Computed values

Formula, Symmetry, Case, Functional, Remark, Atomic volume [A^3/atom], measured
As₄CdGeHgSn, #82, -, MS1, -, 26.9, -
indium aluminum phosphide (In₃AlP₄), #121, -, r2SCAN+D4, -, 24.1, -
cesium strontium cadmium chloride (Cs₂SrCdCl₆), #225, -, PBEsol+D3(BJ), -, 30.4, -
tungsten carbide (W₄C₃), #65, -, r2SCAN meta-GGA, -, 11.2, -
C₂Nb₃P₂Ta, #156, -, r2SCAN meta-GGA, -, 13.6, -
tin molybdenum sulfide (SnMoS₄), #8, ε_biax = +4.5% in the (100) plane, r2SCAN+rVV10, doubtful: this method may have relaxed the cell to another structure than the given one, 22.4, -
MgAu2Al, P63/mmc, -, DFT-LDA, -, 17.3, -
titanium copper sulfide (TiCu₃S₄), #215, -, MACE-MPA-0 (machine-learned potential), -, 20.6, -
hafnium titanium gallium antimonide (Hf₃TiGa₄Sb₄), #107, -, r2SCAN+SOC, -, 20.8, -
intermetallic NbRuMo₂, #123, -, DFT-LDA, -, 15.0, -
Ta4Mo5, P-3m1, -, MACE-MPA-0 (machine-learned potential), -, 16.7, -
InSb₂ScTe₆, #44, -, r2SCAN meta-GGA, -, 31.9, -
CoAs2, P21/c, -1% uniaxial strain along [010], PET-OMat-S (machine-learned potential), -, 15.6, unstrained CoAs2 (P21/c): volume = 15.42 Å³/atom (diffraction)
intermetallic W₃Rh₅, #38, -, HSE06 hybrid DFT, -, 14.2, -
AlB₂N₃, #119, at 4.5 GPa, r2SCAN meta-GGA, -, 7.2, -
potassium lutetium oxide (KLuO₂), #194, -, r2SCAN meta-GGA, -, 15.2, -